DFT results

| crystal | symmetry | case | measured | functional | remark | result |
|---|---|---|---|---|---|---|
| Na2Al2Se3S | P1, no. 1 | - | - | HSE | - | formation energy -1.21 eV per atom |
| CaYB4 | P6/mmm, no. 191 | - | - | BEEF-vdW | without LO-TO splitting | highest zone-center phonon frequency 615 cm⁻¹ |
| GaAl3Sb4 | R3m | - | - | GGA-PBEsol | without LO-TO splitting | highest zone-center phonon frequency 324 cm⁻¹ |
| D019 WCo3 | - | -3% biaxial strain in the (0001) plane | - | PET-OMat-S (machine-learned potential) | - | energy relative to the unstrained cell 38.73 meV/atom; mean in-plane stress, positive in tension -19.10 GPa |
| Sr2FeO3 | Immm, no. 71 | - | - | r²SCAN | doubtful | lowest optical phonon at the zone centre (negative if imaginary) 111.9 cm⁻¹ |
| YNiCdSi2 | I-4m2 | on the lattice of YNiZnSi2 | - | HSE | - | lowest optical phonon at the zone centre (negative if imaginary) 126.5 cm⁻¹ |
| tetragonal SiS2 | I-42d | - | volume 21.34 Å³/atom (diffraction) | rev-vdW-DF2 | - | volume 21.6 Å³ per atom |
| rock-salt cupric oxide | - | - | CuO (C2/c): volume 10.11 Å³/atom (diffraction) | HSE06+D3(BJ) | - | volume 8.9 Å³ per atom |
| NaGaSSe | I2_12_12_1, no. 24 | - | - | DFT-LDA | - | volume 23.4 Å³ per atom |
| BaPtIn5 | P4/mmm, no. 123 | - | - | MACE-MPA-0 (machine-learned potential) | - | bulk modulus 49 GPa |
| ZnCdSn3O8 | Cm, no. 8 | - | - | HISS | - | highest zone-centre vibration of the computed cell 712.0 cm⁻¹ |
| RbCdSb | P6_3/mmc, no. 194 | - | - | GGA-PBEsol | - | shear modulus (Hill average) 15.02 GPa; Young's modulus (Hill average) 37.08 GPa; elastic constant C11 69.86 GPa; elastic constant C12 27.55 GPa; elastic constant C13 7.69 GPa; elastic constant C33 23.18 GPa |
| Sn2SiS2Se4 | P3m1, no. 156 | on the lattice of Sn2GeS2Se4 | - | HSE06+D3(BJ) | - | theoretical smallest direct gap 1.482 eV |
| AgHg2BSe4 | Pmn2_1, no. 31 | - | - | PBEsol+D3(BJ) | doubtful: it includes the strain energy of another functional's geometry | formation energy -0.08 eV per atom |
| PtMoTe4 | P-6m2, no. 187 | - | - | DFT-LDA | - | density of states within about 0.2 eV of the Fermi level 0.398 states/eV per atom; shear modulus (Hill average) 29.68 GPa; Young's modulus (Hill average) 74.50 GPa; elastic constant C11 107.2 GPa; elastic constant C12 37.64 GPa; elastic constant C13 32.46 GPa |
| CdGa4As4Se | R3m, no. 160 | - | - | r²SCAN | - | lowest optical phonon at the zone centre (negative if imaginary) 34.95 cm⁻¹ |
| SnGeO4 | I-4m2, no. 119 | - | - | GGA-PBEsol | - | lowest optical phonon at the zone centre (negative if imaginary) 142.5 cm⁻¹; mean lattice thermal conductivity at 300 K 10.92 W/(m K); lattice thermal conductivity across the c axis at 300 K 11.49 W/(m K); lattice thermal conductivity along the c axis at 300 K 9.795 W/(m K); mean lattice thermal conductivity at 300 K with a single isotope of each element 11.07 W/(m K) |
| Rb2Ca2SbBi | P4mm, no. 99 | +3% uniaxial strain along [100], other dimensions held | - | HSE | - | theoretical band gap 1.64 eV |
| Li2Ca2BrCl5 | P1 | - | - | GGA-PBEsol | - | lowest optical phonon at the zone centre (negative if imaginary) 65.60 cm⁻¹ |
| AgAlS2 | P3m1 | -1.5% biaxial strain in the (0001) plane | unstrained AgAlS2 (chalcopyrite, I-42d): band gap 3.13 eV | HISS | - | theoretical band gap 3.32 eV |
| FeCo2AlC | P4/mmm | - | - | r²SCAN | - | lowest optical phonon at the zone centre (negative if imaginary) 109.5 cm⁻¹ |
| BaSrSn2N4 | I-4 | +1% uniaxial strain along [110], other dimensions held | - | DSH+SOC | - | theoretical smallest direct gap 2.616 eV |
| Ca2In4SiGe3 | Cm | - | - | PET-MAD-S 1.6 (machine-learned potential) | - | volume 25.1 Å³ per atom |
| YAuGa | P6_3/mmc, no. 194 | - | - | r²SCAN | doubtful | lowest optical phonon at the zone centre (negative if imaginary) 32.72 cm⁻¹ |